Simulation summary

Crystal	Symmetry	Case	Functional	Remark	Result	expt.
HfZrNi2Au	Cmmm	+1% biaxial strain in the (001) plane	r2SCAN	-	length of lattice vector a 9.938 Å; b-axis lattice constant 9.957 Å; lattice constant c 3.261 Å; D_calc 12.02 g cm⁻³; ⟨d_NN⟩ 2.585 Å; shortest Hf–neighbor distance in the first coordination shell 2.595 Å	-
titanium gallium aluminum nitride (Ti₄GaAlN₂)	P-6m2	-	RPA@PBEsol	doubtful: it includes the strain energy of another functional's geometry	heat of formation -1.19 eV/atom	-
Zr₂FeIr₂CoAl₂	P-4m2	+1.5% uniaxial strain along [001], other dimensions held	HSE06	-	N(E) within ~0.2 eV of E_F 0.111 states/eV per atom; DOS spin polarization near E_F 99.99 %; highest spin moment of any atom 1.627 μB	-
hafnium molybdenum sulfide (Hf₂MoS₆)	R-3	at 2 GPa	r²SCAN+D3(BJ)	doubtful	k at 589 nm 1.237	-
SrTeO3	P21/c	-	PBEsol	-	heat of formation -2.03 eV/atom	-
Ag12CuIn3	P4/mmm	+2.4% uniaxial strain along [110]	PBEsol	doubtful	total energy per atom referenced to zero strain 2.858 meV atom⁻¹	-
Hg₂Ge₂PAs₃	P1	-	HSE06	doubtful: it includes the strain energy of another functional's geometry	E_rel (reference: C2 ordering, 50% unlike pairs) 1.098 meV atom⁻¹	-
Zr₂SiC	P6₃/mmc	-	r2SCAN	-	length of lattice vector a 3.325 Å; lattice constant c 13.56 Å; D_calc 5.694 g cm⁻³; ⟨d_NN⟩ 2.446 Å; shortest C–neighbor distance in the first coordination shell 2.313 Å; largest C–ligand distance in the first coordination shell 2.313 Å	-
SrCaNi8Sn4	I422	-	HSE06	-	N(E) within ~0.4 eV of E_F 0.401 states/eV per atom	-
hafnium platinum silicide (HfPtSi)	P-62m	-	MGGAC	-	calculated energy band gap 0.00 eV	-
2H-WS₂	P6₃/mmc	+3.6% shear strain between [1-100] and [0001]	r2SCAN	-	calculated min. direct gap 1.951 eV	WS2 (P63/mmc): smallest direct gap = 1.97 eV (roughly, as the A exciton's energy, at an unstated temperature, by spectroscopic ellipsometry, on exfoliated multilayer flakes)
Na₄Ba₂SrCaBi₄	C2/m	-	HSE06	-	calculated energy band gap 0.51 eV	-
Ti-Co compound TiCo₅	F-43m	+0.75% biaxial strain in the (001) plane	PBEsol	-	calculated energy band gap 0.00 eV	-
MgHgZn₂TeSe₃	Cc	-	PBEsol	-	heat of formation -0.60 eV/atom	-
PdAu2In4	R-3m	-	HSE06	-	calculated energy band gap 0.00 eV	-
Cs2NaMnH6	P-3m1	-	HSE06	-	calculated energy band gap 2.52 eV	-
Y-Co-Mg compound YCo₂Mg₃	P6/mmm	-	MACE-MPA-0 (machine-learned potential)	-	bulk modulus K 58 GPa	-
potassium silver oxide (KAgO₂)	C2/c	-	r2SCAN	-	ΔE (vs. Pmmm phase) 21.58 meV atom⁻¹	-
aluminum titanium nitride (Al₂TiN₃)	Cmmm	-	WC	-	calculated energy band gap 0.00 eV	-
magnesium cadmium zinc telluride (MgCdZn₄Te₆)	P3m1	-	SCAN	-	CBM effective mass 0.10 m0	-
Cr-Fe compound Cr₅Fe₃	Cmmm	-	LDA	-	magnetization M 0.00 μB per atom	-
Ga₄SeTe₅	Imm2	-	PBEsol	-	N(E) within ~0.2 eV of E_F 0.452 states/eV per atom	-
BaCaCuZn₄Ge₃	P-4m2	-3% biaxial strain in the (001) plane	PET-OMat-S (machine-learned potential)	-	mean atomic volume 19.9 Å^3/atom	-
CaCd₂AsSb	P3m1	-	r2SCAN	-	mean atomic volume 26.7 Å^3/atom	-